formula; space group; system; functional; remark; result; observed
Cr1 F3 Na1; Pnma; -; r²SCAN; -; volume 12.6 Å³ per atom; -
F3 Re1; Pm-3m; -; r2SCAN+rVV10; -; energy of formation -1.63 eV per atom; -
scheelite-type NaYbW2O8; I-4; -; HSE06; -; calculated band gap 4.27 eV; -
As2 Mn1 Zn2; Pmmn; -; r2SCAN+rVV10; -; volume 19.8 Å³ per atom; -
Al1 Na1 Se2; I-42d; -; r²SCAN; -; bulk modulus 33 GPa; -
Cs2 Ni2 O9 Te3; R3m; -; r2SCAN+U; -; "largest atomic moment 1.71 μB; magnetisation 0.00 T; lead of parallel spins over the best other order -4 meV per magnetic atom"; -
Ni4 Ti1 Zn3; Im-3m; -; PBE; -; "shear modulus 35.6 GPa; Young's modulus 99 GPa"; -
K2AgBi; Cmcm; -; DD-RSH-CAM with spin-orbit coupling; -; calculated band gap 1.30 eV; -
gold(III) oxide (Au2O3); Fdd2; -; r²SCAN; -; electronic permittivity by r2SCAN 8.05; -
Mn1 O2 Zn1; I-42d; -; r2SCAN+U; -; volume 12.5 Å³ per atom; -
CSCl6; P-1; -; r2SCAN+D4; -; energy of formation -0.22 eV per atom; -
Li6 N4 U1; P-42m; non-spin-polarized; PBE; -; calculated band gap 0.53 eV; -
Ag3 In1 Te4 Tl2; Pmn21; -; r2SCAN+rVV10; -; bulk modulus 35 GPa; -
VIrSi; F-43m; -; r²SCAN; -; energy of formation -0.74 eV per atom; -
Cu1 F4 Pb1; P4/mbm; -; r2SCAN+rVV10; -; "density 6.67 g/cm³; energy above competing phases 12 meV/atom; cohesive energy 4.01 eV/atom"; -
cadmium disulfate (CdS2O7); P1; -; r²SCAN; -; "density 3.30 g/cm³; cohesive energy 4.09 eV/atom"; -
MnCrSe2; Pmc21; -; r2SCAN+rVV10; the magnetic order is undecided; net moment 0.25 μB per atom; -
ordered Hf0.5Zr0.5O2; P-4m2; -; HSE06; -; calculated least direct gap 6.04 eV; -
Ba1 Mg2 P2; P-3m1; -; HSEsol; -; calculated band gap 1.72 eV; -
Be1 Li1 P1; P4/nmm; -; the RPA on the volume (on PBEsol's orbitals); -; volume by the RPA 12.90 Å³ per atom; volume 13.15 Å³/atom (diffraction)
marcasite lithium superoxide; Pnnm; -; r2SCAN+rVV10; -; energy of formation -1.04 eV per atom; -
C1 Co6 Mn2; Pm-3m; -; r²SCAN; -; energy of formation 0.07 eV per atom; -
Ge3 Ni3 Si2 Y2; C2; -; r²SCAN; -; calculated band gap 0.00 eV; -
cesium tetrafluoroaurate (CsAuF4); Immm; -; G₀W₀@r2SCAN (with r2SCAN's spin-orbit coupling added); -; "calculated least direct gap by G0W0 with spin-orbit coupling 6.66 eV; calculated excess of the least direct gap over the band gap by G0W0 with spin-orbit coupling 0.18 eV"; -
CdTcI2Cl4; P-1; -; r2SCAN+rVV10; -; volume 27.2 Å³ per atom; -
MnO2; P-3m1; -; r2SCAN+U; -; volume 9.3 Å³ per atom; MnO2 (P42/mnm): volume 9.25 Å³/atom (diffraction)
Cl4 Na1 Tl3; Pm-3m; -; r2SCAN+rVV10; -; "density 5.28 g/cm³; energy above competing phases 82 meV/atom; cohesive energy 3.05 eV/atom"; -
Cu1 Ge1 Pt2; I4/mmm; -; r²SCAN; -; "density 15.40 g/cm³; energy above competing phases 90 meV/atom; cohesive energy 5.04 eV/atom; states at Fermi level 0.34 per eV per atom"; -
Cl9 Rb3 Th2; R-3c; -; r2SCAN+rVV10; -; volume 30.4 Å³ per atom; -
Li2HgSe2; P3m1; -; r2SCAN+rVV10; -; net moment 0.00 μB per atom; -
Br1 I4 P1; P-43m; -; HSE06; -; calculated band gap 1.89 eV; -
O2 Rb2 Rh1; C2/m; -; r²SCAN; the magnetic order is undecided; "largest atomic moment 0.48 μB; magnetisation 0.00 T; lead of parallel spins over the best other order -0.7 meV per magnetic atom"; -